DFT results

[DFT-HSE06] orthorhombic Al₅Ga₃N₈ (space group C222, no. 21), -0.75% uniaxial strain along [100]: volume = 8.6 Å³/atom
[r2SCAN+rVV10] orthorhombic Au₅In₂ (space group Cccm, no. 66): volume = 18.8 Å³/atom
[LAK] cubic TiRhAgSn (space group F-43m, no. 216): volume = 17.6 Å³/atom
[DFT-PBEsol] monoclinic Ba₂LaTaO₆ (space group P2₁/c, no. 14), -1.2% biaxial strain in the (010) plane: volume = 15.7 Å³/atom
[MACE-MPA-0 (machine-learned potential)] rhombohedral NiMoF₆ (space group R-3, no. 148), +1.2% uniaxial strain along [0001]: volume = 14.3 Å³/atom
[LAK] trigonal In₃AlP₂Sb₂ (space group P3m1, no. 156): volume = 30.2 Å³/atom
[DFT-r2SCAN] monoclinic Cs₄PtO₄ (space group C2/m, no. 12): volume = 24.4 Å³/atom
[DFT-r2SCAN] trigonal AcAgTeO₆ (space group P312, no. 149): volume = 15.0 Å³/atom
[DFT-r2SCAN] tetragonal lithium thiogallate (LiGaS₂) (space group I-42d, no. 122): volume = 19.9 Å³/atom; vs experimental value: LiGaS2 (Pna21): volume 20.01 Å³/atom (diffraction)
[PET-OMAD-S (machine-learned potential)] monoclinic Sn₂Hg₃Se₂Te₃ (space group C2/m, no. 12): volume = 26.6 Å³/atom
[PET-OMat-S (machine-learned potential)] cubic iron chromium sulfide (FeCr₂S₄) (space group Fd-3m, no. 227), +1% uniaxial strain along [001]: volume = 17.8 Å³/atom; vs experimental value: unstrained FeCr2S4 (Fd-3m): volume 17.83 Å³/atom (diffraction)
[DFT-HSE06] orthorhombic Hf₄IrZn₃ (space group Pmmm, no. 47): volume = 17.8 Å³/atom